DFT results

Compound & Space group & Case & expt. & Theory & Remark & Total magnetic moment per atom [μB/atom] \\
\hline
bcc Fe & Im-3m & - & saturation moment per atom 2.221 μB (extrapolated to 0 K) & DFT (PBE) & - & 2.19 \\
Fe3Sn & Fm-3m & - & Fe3Sn (P63/mmc): saturation moment per atom 1.7 μB (single crystal, 2 K, SQUID magnetometry) & r2SCAN meta-GGA & - & 1.81 \\
CrGeTe$_2$ & - & thin (10$\bar{1}$0)-oriented layer, slab thickness of about 11 Å, indexed in the ordered cell, Te atoms nearest the surface replaced with Se & - & DFT (PBE) & doubtful: the cell may not be fully relaxed & 1.00 \\
CoFe & Cmme & - & CoFe (Pm-3m): saturation moment per atom 2.5 μB (0 K) & WC & - & 2.14 \\
Co$_2$Cu$_3$ & Immm & (001) surface plane, 6.3 Å thick & - & DFT (PBEsol) & - & 0.74 \\
CrF$_2$ & P2$_1$/c & (010) surface plane, 6.9 Å thick & - & PBE+U & - & 1.33 \\
GeCrTe$_3$ & R$\bar{3}$ & - & net moment 0.6 μB/atom (roughly, at 2 K, by SQUID magnetometry, on a single crystal) & PBE+D3(BJ) & - & 0.60 \\
NaNdS$_2$ & R$\bar{3}$m & - & - & WC & - & 0.75 \\